Calculated properties

* Ru4GeSi3 (space group R3), +3% biaxial strain in the (0001) plane, other dimensions held: PET-OMAD-S+D3(BJ) (machine-learned potential) energy relative to the unstrained cell 32.90 meV/atom, mean in-plane stress, positive in tension 12.89 GPa
* CdSiCSe (space group P3m1, #156), cell parameters taken from CdSiCS: PBEsol mean distance to the nearest neighbour 2.018 Å, mean distance from the Se site to its 3 nearest neighbours 2.455 Å
* TiO2-B, uniaxial strain ∥ [010]: -0.75%: vdW-DF-cx mean electron effective mass 1.94 electron masses [expt.: unstrained TiO2 (anatase, I41/amd): electron mass = 1 m_e (single crystal)]
* SnZnO2 (space group P4mm): mBJ theoretical smallest direct gap 2.567 eV
* WMoTe4 (space group P-6m2, #187): LDA lowest optical phonon at the zone centre (negative if imaginary) 27.94 cm⁻¹
* TiPtTe4 (space group P2/m, #10), at a pressure of 2 GPa: PBE net magnetic moment 0.00 μB per atom
* KFeCr2O8 (space group C2/m, #12): PBE volume 16.1 Å³ per atom
* Hg3Zn5S8 (space group P3m1, #156): PW91 (remark: doubtful: it includes the strain energy of another functional's geometry) formation energy -0.56 eV per atom
* YSc2N3 (space group P-3m1, #164): LDA (remark: doubtful) shear modulus (Hill average) 155.0 GPa, Young's modulus (Hill average) 372.6 GPa, elastic constant C11 407.8 GPa, elastic constant C12 106.5 GPa, elastic constant C13 107.0 GPa, elastic constant C33 419.2 GPa
* hexagonal diamond Si (space group P63/mmc), -1% uniaxial strain along [1-100]: PET-OMat-S (machine-learned potential) volume 20.3 Å³ per atom [expt.: unstrained Si (Fd-3m): volume = 20.02 Å³/atom (diffraction)]
* Al2B4N5P (space group P3m1, #156): PBE+D3(BJ) volume 9.3 Å³ per atom
* Fe4RhCo3 (space group P4/mmm, #123), -3.6% (001) biaxial strain: PBEsol net magnetic moment 2.13 μB per atom
* ZrTiO4 (space group P2/c, #13), +2% (010) biaxial strain: PBEsol volume 13.0 Å³ per atom
* PbSe, freestanding sheet, uniaxial ΔL/L_0 = -0.5% along the in-plane direction orthogonal to a shortest lattice vector: revPBE (remark: doubtful) hole mass (harmonic mean over directions) 0.122 m_e
* In4TeSe2S (space group R3m, #160), -2.25% (0001) biaxial strain: PBE+D3(BJ) volume 29.0 Å³ per atom
* Pb2CGe (space group P-4m2, #115): PBE (remark: doubtful) lattice constant c 6.272 Å